Simulation summary

Hf3N4Sc (space group Pm-3m, cubic)
functional: PBEsol+SOC
mean atomic volume: 11 Å³/atom

LiNbOsPb (space group F-43m)
functional: DFT-LDA
mean atomic volume: 16 Å³/atom

HfTiSe4 (space group P2/m), +2% biaxial strain in the (100) plane
functional: optB88-vdW
mean atomic volume: 25 Å³/atom

FeGaNiTa (space group I-4m2, tetragonal)
functional: DFT (r2SCAN)
mean atomic volume: 13 Å³/atom

cubic titanium carbide, uniaxial strain ε = -0.75% along [001]
functional: PET-MAD-S 1.6 (machine-learned potential)
mean atomic volume: 10 Å³/atom
experiment: unstrained TiC (Fm-3m): volume 10.13 Å³/atom (diffraction)

CdMgS2Se2Zn2 (space group Pm, monoclinic)
functional: hybrid DFT (HSE06)
mean atomic volume: 24 Å³/atom

GaO (gallium monoxide) (space group Immm, orthorhombic), under 8 GPa
functional: DFT (PBEsol)
mean atomic volume: 13 Å³/atom

Cs2SeF2BrCl3 (space group Fmm2)
functional: PET-MAD-S 1.6 (machine-learned potential)
mean atomic volume: 30 Å³/atom